Calculated properties

Q: What does DFT (PBEsol) give for ordered Mo0.75W0.25O3 (P1, triclinic) (biaxial ε_∥ = -3%, (001) plane) (remark: without LO-TO splitting)?
A: The highest Γ-point phonon frequency is 1024 cm^-1.

Task: estimate the DFT (PBEsol) result for AuPtHf2 (Cmmm, orthorhombic) (remark: doubtful: it relaxed to a cell whose proportions differ from the given one's by over 8%).
Answer: mean atomic volume 18.4 Å3/atom

Task: estimate the optB88-vdW result for LaKCs2Cl6 (Fm-3m, cubic).
Answer: formation energy from the elements -2.46 eV per atom

Task: estimate the r2SCAN meta-GGA result for AlZr2N (R-3m, rhombohedral).
Answer: Debye temperature derived from elastic moduli 505.0 K

Task: estimate the r2SCAN+SOC result for Al4Ga2Ba (Cmmm, orthorhombic).
Answer: formation energy from the elements -0.26 eV per atom

Q: What does optB88-vdW give for SnAlSbTe4 (R3m, rhombohedral)?
A: The DOS within ~0.2 eV of E_F is 0.077 states/eV per atom.

Q: What does r2SCAN+D3(BJ) give for InSrCsI6 (P312, trigonal)?
A: The mean atomic volume is 51.0 Å3/atom.

Task: estimate the sX-LDA result for CuLi5O4 (C2/m, monoclinic).
Answer: theoretical band gap E_g 2.85 eV

Q: What does HSE06 hybrid DFT give for GaScCa (P4/nmm, tetragonal)?
A: The lowest zone-center optical phonon frequency (negative if imaginary) is 96.25 cm^-1.

Task: estimate the TM result for AgAuAl2S4 (I-4).
Answer: conduction-band effective mass 0.22 m_0

Task: estimate the r2SCAN meta-GGA result for double perovskite Ba2ScNbO6 (Fm-3m).
Answer: lowest zone-center optical phonon frequency (negative if imaginary) 104.0 cm^-1, mean κ_lat (T = 300 K) 6.925 W/(m K) and average lattice thermal conductivity of the isotopically pure crystal at 300 K 6.944 W/(m K)

Task: estimate the DFT (PBEsol) result for Ga2CuPd4Y (P4/mmm, tetragonal).
Answer: mean atomic volume 15.4 Å3/atom

Task: estimate the r2SCAN meta-GGA result for GaLiSTe (I212121, orthorhombic).
Answer: formation energy from the elements -0.94 eV per atom

Q: What does BEEF-vdW give for AlZrHf (P63/mmc, hexagonal)?
A: The lowest zone-center optical phonon frequency (negative if imaginary) is 73.86 cm^-1.

Task: estimate the HSE06 hybrid DFT result for ordered Sn0.5Ge0.5O2 (Pmn21, orthorhombic).
Answer: theoretical band gap E_g 3.01 eV

Task: estimate the HSE06 hybrid DFT result for ZnTiHf (P4/nmm, tetragonal) (remark: doubtful: it relaxed to a cell whose proportions differ from the given one's by over 8%).
Answer: formation energy from the elements 0.02 eV per atom

Task: estimate the HSE06 hybrid DFT result for TaV2WC4 (R3m, rhombohedral).
Answer: DOS within ~0.2 eV of E_F 0.281 states/eV per atom

Task: estimate the HSE03 result for MnMoV2 (F-43m, cubic).
Answer: DOS within ~0.2 eV of E_F 0.545 states/eV per atom and ⟨v_F⟩ 5.206 10⁵ m/s

Task: estimate the r2SCAN meta-GGA result for In3Pd2Rh (P4/mmm, tetragonal).
Answer: DOS within ~0.2 eV of E_F 0.428 states/eV per atom, ħω_p (directional average) 6.191 eV, bare in-plane plasma frequency ω_p,ab 6.267 eV, c-axis Drude plasma frequency 6.037 eV, ρ × λ (directional average) 10.70 10⁻¹⁶ Ω m² and ρλ figure of merit for basal-plane transport 9.985 10⁻¹⁶ Ω m²

Q: What does r2SCAN meta-GGA give for scandium orthovanadate (P2/c, monoclinic)?
A: The bulk modulus is 164 GPa.
In the lab, ScVO4 (zircon, I41/amd) shows a bulk modulus of 178 GPa (300 K, high-pressure powder XRD).

Q: What does HSE06 hybrid DFT give for ordered Cd0.25Mg0.75O (P-4m2, tetragonal)?
A: The lowest zone-center optical phonon frequency (negative if imaginary) is 94.54 cm^-1.

Q: What does DFT (PBEsol) give for TaScP (P4/nmm, tetragonal)?
A: The ħω_p (directional average) is 3.977 eV, the bare in-plane plasma frequency ω_p,ab is 4.466 eV, the c-axis Drude plasma frequency is 2.748 eV, the ρ × λ (directional average) is 15.56 10⁻¹⁶ Ω m², the ρλ figure of merit for basal-plane transport is 12.66 10⁻¹⁶ Ω m² and the ρλ figure of merit for c-axis transport is 28.63 10⁻¹⁶ Ω m².

Task: estimate the r2SCAN meta-GGA result for InAgLi2Cl6 (R3, rhombohedral).
Answer: mean atomic volume 21.8 Å3/atom

Task: estimate the r2SCAN+rVV10 result for NiCr2 (Fmmm, orthorhombic).
Answer: formation energy from the elements 0.23 eV per atom